Formula & Symmetry & Case & Method & Remark & Result & measured \\
\hline
NaCuZrS3 & Cmcm & - & DFT (LDA) & - & theoretical maximum gap around the Fermi energy 0.475 eV; theoretical highest occupied to lowest unoccupied eigenvalue gap 0.475 eV & band gap 1.4 eV (powder, diffuse reflectance) \\
LaFI2 & - & Ba_La center in a sheet, site fraction 1/9 & DFT-r2SCAN & - & theoretical maximum gap around the Fermi energy 3.100 eV; theoretical highest occupied to lowest unoccupied eigenvalue gap 0.000 eV & - \\
NbVO5 & No. 62 & Br_O center (site 3 of 4), site fraction 1/20 & DFT-HSE06 & doubtful: a hybrid seldom loses a moment, so this one has probably kept a false state from its start & theoretical maximum gap around the Fermi energy 3.105 eV; theoretical highest occupied to lowest unoccupied eigenvalue gap 0.000 eV; total spin magnetic moment of the cell 0.000 Bohr magnetons; highest spin moment of any atom 0.075 Bohr magnetons & - \\
Rb2ZrClBr5 & No. 107 & neutral Va_Cl center, supercell of 36 atoms & DFT-PBEsol & - & theoretical maximum gap around the Fermi energy 2.657 eV; theoretical highest occupied to lowest unoccupied eigenvalue gap 0.000 eV & - \\
CsKSiH6 & F-43m & neutral H interstitial, 72-atom cell & DFT-r2SCAN & - & theoretical maximum gap around the Fermi energy 2.087 eV; theoretical highest occupied to lowest unoccupied eigenvalue gap 0.318 eV & - \\
RbMnCl2Br & No. 140 & - & SOGGA & - & theoretical maximum gap around the Fermi energy 2.297 eV; theoretical highest occupied to lowest unoccupied eigenvalue gap 2.297 eV & - \\
Ruddlesden-Popper barium orthostannate & - & - & DFT (LDA) & - & theoretical maximum gap around the Fermi energy 2.729 eV; theoretical highest occupied to lowest unoccupied eigenvalue gap 2.729 eV & - \\
SrVO3 & No. 11 & Nb_V center, site fraction 1/6 & HSEsol & doubtful & theoretical maximum gap around the Fermi energy 1.441 eV & - \\
In4Ga2AlAs7 & No. 8 & neutral Ga_i center, supercell of 42 atoms & DFT-r2SCAN & - & theoretical maximum gap around the Fermi energy 0.423 eV; theoretical highest occupied to lowest unoccupied eigenvalue gap 0.000 eV & - \\
yttrium indium oxide (YInO3) & No. 62 & Ti_In center, site fraction 1/8 & DFT-HSE06 & - & theoretical maximum gap around the Fermi energy 2.786 eV; theoretical highest occupied to lowest unoccupied eigenvalue gap 1.766 eV; total spin magnetic moment of the cell 1 Bohr magnetons; highest spin moment of any atom 0.744 Bohr magnetons & undoped YInO3 (P63cm): band gap 3.8 eV (powder, diffuse reflectance edge) \\
gamma-silicon nitride & No. 227 & - & TPSS & - & theoretical maximum gap around the Fermi energy 3.656 eV; theoretical highest occupied to lowest unoccupied eigenvalue gap 3.656 eV & band gap 5.05 eV (γ, spinel) \\
K2NiF4-type dicalcium silicate & No. 139 & Ru_Si center, site fraction 1/5 & HSE12 & doubtful & theoretical maximum gap around the Fermi energy 2.628 eV & - \\
In3AlP2Sb2 & Cmm2 & neutral P interstitial, 32-atom cell & DD-r2SCANH & - & theoretical maximum gap around the Fermi energy 0.636 eV; theoretical highest occupied to lowest unoccupied eigenvalue gap 0.636 eV; total spin magnetic moment of the cell 1 Bohr magnetons; highest spin moment of any atom 0.193 Bohr magnetons & - \\
Chevrel phase CeMo6Se8 & - & - & DFT-HSE06 & - & theoretical maximum gap around the Fermi energy 0.521 eV; theoretical highest occupied to lowest unoccupied eigenvalue gap 0.521 eV & - \\
Al3NP2 & No. 156 & neutral Va_P center (site 1 of 4), supercell of 48 atoms & DFT-HSE06 & - & theoretical maximum gap around the Fermi energy 0.727 eV; theoretical highest occupied to lowest unoccupied eigenvalue gap 0.000 eV; highest spin moment of any atom 0.064 Bohr magnetons & - \\
ilmenite-type magnesium metagermanate & No. 148 & - & DFT (LDA) & - & theoretical maximum gap around the Fermi energy 4.096 eV; theoretical highest occupied to lowest unoccupied eigenvalue gap 4.096 eV & MgGeO3 (Pbca): optical gap 5.68 eV (polycrystal, 295 K, diffuse reflectance) \\
HfSn3S4Se4 & No. 1 & Te_S center (site 1 of 3), site fraction 1/12 & r2SCAN+D3(BJ) & - & theoretical maximum gap around the Fermi energy 0.527 eV; theoretical highest occupied to lowest unoccupied eigenvalue gap 0.527 eV & - \\
GaGeO3 & No. 162 & Al_Ga center, site fraction 1/6 & DD-RSH-CAM & - & theoretical maximum gap around the Fermi energy 5.489 eV; theoretical highest occupied to lowest unoccupied eigenvalue gap 5.489 eV & - \\
MgCd2ZnO4 & Cm & - & DFT-r2SCAN & - & theoretical maximum gap around the Fermi energy 0.950 eV; theoretical highest occupied to lowest unoccupied eigenvalue gap 0.950 eV & - \\
BaGaBO3F2 & No. 176 & Zn_Ga center, site fraction 1/6 & r2SCAN+D3(BJ) & - & theoretical maximum gap around the Fermi energy 5.631 eV; theoretical highest occupied to lowest unoccupied eigenvalue gap 0.000 eV & - \\
InAl2BP4 & Pm & - & GW (G₀W₀@r2SCAN) & - & theoretical maximum gap around the Fermi energy 1.306 eV; theoretical highest occupied to lowest unoccupied eigenvalue gap 1.306 eV & - \\
Hf2N2O & No. 139 & - & AM05 & - & theoretical maximum gap around the Fermi energy 1.880 eV; theoretical highest occupied to lowest unoccupied eigenvalue gap 1.880 eV & - \\
Cd2Zn3SSe4 & No. 160 & neutral Va_Cd center (next to 4 Se), supercell of 30 atoms & DFT-HSE06 & doubtful: the moment doesn't fit the electron count, so bands are partly filled on this k-mesh & theoretical maximum gap around the Fermi energy 1.502 eV; theoretical highest occupied to lowest unoccupied eigenvalue gap 0.000 eV; total spin magnetic moment of the cell 1 Bohr magnetons; highest spin moment of any atom 0.252 Bohr magnetons & - \\
Ba2AuN & No. 166 & P_N center, site fraction 1/13 & DFT-r2SCAN & - & theoretical maximum gap around the Fermi energy 0.783 eV; theoretical highest occupied to lowest unoccupied eigenvalue gap 0.783 eV & - \\
In7GaP6As2 & P3m1 & Sn substituting for In (site 7 of 7), 1 in 21 & DFT-HSE06 & - & theoretical maximum gap around the Fermi energy 0.292 eV; theoretical highest occupied to lowest unoccupied eigenvalue gap 0.000 eV & - \\
CdAl4Sb4S & No. 160 & Te_Sb center (site 3 of 4), site fraction 1/16 & DFT-r2SCAN & - & theoretical maximum gap around the Fermi energy 0.997 eV; theoretical highest occupied to lowest unoccupied eigenvalue gap 0.000 eV & - \\
RbNaHg2Br6 & R-3 & In substituting for Hg, 1 in 8 & DFT-HSE06 & - & theoretical maximum gap around the Fermi energy 3.160 eV; theoretical highest occupied to lowest unoccupied eigenvalue gap 0.000 eV & - \\
K2CrOF5 & No. 15 & neutral Va_O center, supercell of 36 atoms & DFT-PBEsol & - & theoretical maximum gap around the Fermi energy 1.808 eV; theoretical highest occupied to lowest unoccupied eigenvalue gap 0.040 eV & - \\
Ga6N3P2As & No. 21 & - & MVS & - & theoretical maximum gap around the Fermi energy 1.563 eV; theoretical highest occupied to lowest unoccupied eigenvalue gap 1.563 eV & - \\
KAgRuF6 & No. 149 & - & DFT-HSE06 & doubtful & theoretical maximum gap around the Fermi energy 2.364 eV & - \\
scandium thiophosphate (ScPS4) & - & 2D sheet & DFT-HSE06 & - & theoretical maximum gap around the Fermi energy 3.031 eV; theoretical highest occupied to lowest unoccupied eigenvalue gap 3.031 eV & - \\
IGZO (InGaZnO4) & No. 63 & Mg_In center, site fraction 1/4 & B3LYP & - & theoretical maximum gap around the Fermi energy 2.250 eV; theoretical highest occupied to lowest unoccupied eigenvalue gap 0.000 eV; highest spin moment of any atom 0.187 Bohr magnetons & undoped InGaZnO4 (phase not stated): band gap 3.4 eV \\